| crystal | symmetry | case | functional | remark | result | measured |
|---|---|---|---|---|---|---|
| orthorhombic SnSe (tin selenide) | Cmcm | -1% [100] uniaxial strain | HSE06@PBE | - | computed minimum vertical band gap 0.778 eV | unstrained SnSe (orthorhombic (GeS-type, Pnma)): smallest direct gap 1.07 eV (single crystal, 20 K, photoreflectance) |
| B2 ruthenium aluminide | - | - | DFT (PBE) | without LO-TO splitting | ω_max(Γ) 310 cm-1 | - |
| SeTeW | - | ultrathin sheet | vdW-DF2 | - | electronic density of states near the Fermi level (within about 0.2 eV) 0.254 states/eV per atom | - |
| tetragonal Hf₂N₃Nb | I4/mmm | +2.4% [001] uniaxial strain | DFT (PBEsol) | - | electronic density of states near the Fermi level (within about 0.2 eV) 0.333 states/eV per atom; strain-induced change in total energy 10.36 meV per atom; longitudinal stress in uniaxial tension (+) or compression (−) 11.95 GPa | - |
| wurtzite GaAs | P63mc | -1.6% uniaxial strain along [1-100] | DFT (PBEsol) | - | V/N 22.8 Å³ per atom | unstrained GaAs (F-43m): volume 22.59 Å³/atom (diffraction) |
| hexagonal AgCs₃O | P6₃/mmc | (101̄0) in-plane biaxial strain of -1% | mBJ | doubtful | m_e* 0.59 m₀ | - |
| NiGa2O4 | R3m | +2.25% uniaxial strain along [0001] | PET-OMat-S (machine-learned potential) | - | V/N 10.8 Å³ per atom | - |
| orthorhombic Y₂WO₆ (yttrium oxytungstate) | Cmce | with the lattice vectors of Bi₂WO₆ | DFT (PBE) | - | computed minimum vertical band gap 1.077 eV | - |
| trigonal Mo₂S₃Se₅W₂ | P3m1 | (0001) in-plane biaxial strain of -0.75% | PET-OMat-S+D3(BJ) (machine-learned potential) | - | V/N 18.7 Å³ per atom | - |
| monoclinic GeNi₂Pt₂Si₃ | Pm | - | PET-OMat-S (machine-learned potential) | - | V/N 14.1 Å³ per atom | - |
| AlSb | F-43m | - | RPBE+D4 | without LO-TO splitting | ω_max(Γ) 324 cm-1 | highest zone-centre phonon 319 cm⁻¹ (infrared reststrahlen reflectivity) |
| Si5GeN8 | Pm | +4.5% biaxial strain in the (001) plane | GFN1-xTB (tight binding) | - | V/N 12.2 Å³ per atom | - |
| 4H-Ge | P63/mmc | +2% biaxial strain in the (0001) plane | B3LYP | - | computed VBM–CBM gap 0.00 eV | - |
| tetragonal AlGaSb₂ | P4̄m2 | - | PBE0@PBE | - | computed VBM–CBM gap 1.60 eV | - |
| trigonal Ir₅Pt₃Si₄ | P3m1 | - | MACE-MPA-0 (machine-learned potential) | - | Hill shear modulus 62.60 GPa; Young's modulus E in the Hill approximation 169.4 GPa; elastic constant C11 348.9 GPa; elastic constant C12 204.7 GPa; elastic constant C13 181.9 GPa; elastic constant C33 166.2 GPa | - |
| InBAl4N6 | Cm | - | DFT (PBEsol) | - | ΔE_f -1.04 eV atom⁻¹ | - |